{"compound": "ScN", "space_group": "Fm-3m", "system": "-2% uniaxial strain along [111]", "expt.": "unstrained ScN (Fm-3m): volume 11.46 Å³/atom (diffraction)", "method": "MACE-MPA-0 (machine-learned potential)", "V/N [Å^3/atom]": 11.4}
{"compound": "Cd2ZnCl6", "space_group": "P-3m1", "system": "+1.5% uniaxial strain along [11-20]", "method": "PBE+D4", "remark": "doubtful", "hole conductivity effective mass (directional harmonic mean) [m₀]": 1.647}
{"compound": "Ca2BiNbO6", "space_group": "Pmm2", "method": "rVV10", "lowest zone-centre optic mode frequency (negative when imaginary) [cm^-1]": -135.2}
{"compound": "AlCl3", "space_group": "C2/m", "system": "+2.4% biaxial strain in the (001) plane", "method": "PBE+D3(BJ)", "εs": 5.8}
{"compound": "3R-molybdenum disulphide", "system": "-1% biaxial strain in the (0001) plane", "expt.": "unstrained MoS2 (R3m): volume 17.61 Å³/atom (diffraction)", "method": "PET-MAD-S 1.6+D3(BJ) (machine-learned potential)", "V/N [Å^3/atom]": 17.5}
{"compound": "TaLi₇O₆", "space_group": "R3, no. 146", "system": "-1% uniaxial strain along [0001]", "method": "HSE06@PBE", "calculated band gap Eg [eV]": 6.46}
{"compound": "NiIrGeSi", "space_group": "Pmn2₁, no. 31", "method": "SevenNet-l3i5 (machine-learned potential)", "V/N [Å^3/atom]": 14.2}
{"compound": "Sn2Si3CGe4", "space_group": "R3m", "method": "PBEsol", "density of states within about 0.2 eV of the Fermi energy [states/eV per atom]": 0.105}